ordered Cd₀.₈Zn₀.₂Te [I4̄m2]
functional: rev-vdW-DF2
formation energy from the elements: -0.38 eV/atom

Nb₂W [I4/mmm]
functional: MACE-MPA-0 (machine-learned potential)
remark: without LO-TO splitting
highest-frequency Γ mode without LO–TO splitting: 226 cm-1

TiHf2B6 [P6/mmm]
functional: PET-OMat-S (machine-learned potential)
elastic tensor component C44: 245.1 GPa
VRH Poisson's ratio: 0.134
vL (polycrystal): 7.798 km s⁻¹
polycrystalline shear wave velocity: 5.069 km s⁻¹
θD^el: 780.4 K

Al₆As₅Sb [C222], pressurized to 3 GPa
functional: r²SCAN
lowest zone-centre optic mode frequency (negative when imaginary): 82.06 cm-1
mean κ_lat (T = 300 K): 53.51 W/m-K
average κL at 300 K (isotopically pure): 54.08 W/m-K

CdGeN₂ [R3̄m]
functional: GGA-PBEsol
elastic tensor component C44: -13.95 GPa

K2Na2SSe [P4mm]
functional: HSE
formation energy from the elements: -1.18 eV/atom

PtAl5 [P-3m1], on the lattice of NiAl5
functional: PET-OMat-S (machine-learned potential)
lowest zone-centre optic mode frequency (negative when imaginary): 66.62 cm-1

K3VSe4 [I-43m]
functional: PET-OMat-S (machine-learned potential)
remark: without LO-TO splitting
highest-frequency Γ mode without LO–TO splitting: 351 cm-1

Br₆KPb₂Tl [R3]
functional: GGA-PBEsol
static relative permittivity: 17.5

Al₄FeTi₃ [P4/mmm]
functional: PET-OMat-S (machine-learned potential)
elastic tensor component C44: 111.4 GPa
VRH Poisson's ratio: 0.245
vL (polycrystal): 7.100 km s⁻¹
polycrystalline shear wave velocity: 4.126 km s⁻¹
θD^el: 550.9 K

ordered CaGaAlSe₁.₅S₂.₅ [P1]
functional: DD-r2SCANH
calculated energy band gap: 2.97 eV

Mg₂PbSe₄Zn [I4̄2m], keeping the Mg₂HgZnSe₄ lattice
functional: GGA-PBEsol
lowest zone-centre optic mode frequency (negative when imaginary): 16.57 cm-1

As₄BiGa₃In₂ [I4̄m2]
functional: optB88-vdW
remark: doubtful: it includes the strain energy of another functional's geometry
formation energy from the elements: -0.16 eV/atom

Mg3CdSSeTe2 [Cm]
functional: GGA-PBEsol
cell volume per atom: 28.9 Å^3/atom

SnI2 [P3m1], +1.12% shear strain between [0001] and [1-100]
functional: DD-RSH-CAM
calculated energy band gap: 2.62 eV
lab value: SnI2 (C2/m): optical gap 2.57 eV (the direct exciton band, at 13 K, by polarised reflectivity, on a single crystal)

anti-NiAs-type BRh
functional: r²SCAN
remark: without LO-TO splitting
highest-frequency Γ mode without LO–TO splitting: 566 cm-1

F₆LiNaZr [P312]
functional: AM05
average high-frequency dielectric constant: 2.218
directionally averaged long-wavelength refractive index: 1.489
birefringence Δn (ne − no): 0.010

AgInTe₂ [I4̄2m], +0.5% isotropic strain within the (110) plane
functional: vdW-DF2
calculated energy band gap: 0.52 eV
lab value: unstrained AgInTe2 (I-42d): band gap 1.0 eV (approximate)

AuSiSn₂Sr [I4mm]
functional: PET-OMat-S (machine-learned potential)
lowest zone-centre optic mode frequency (negative when imaginary): 54.97 cm-1

L10 IrTa
functional: PBEsol+SOC
remark: doubtful: it includes the strain energy of another functional's geometry
formation energy from the elements: -0.59 eV/atom

Ag2HgGeS2Te2 [C2], -4.5% uniaxial strain along [010]
functional: r²SCAN
lowest zone-centre optic mode frequency (negative when imaginary): 23.45 cm-1

ordered Si₀.₃Ge₀.₇ [R3m], +2% isotropic strain within the (0001) plane
functional: B1WC
calculated energy band gap: 0.76 eV

CsRbCd2P2 [P4mm]
functional: PET-MAD-S 1.6+D3(BJ) (machine-learned potential)
cell volume per atom: 27.9 Å^3/atom

VMoSi3Ge [Cm], +3% biaxial strain in the (100) plane
functional: vdW-DF2
cell volume per atom: 15.4 Å^3/atom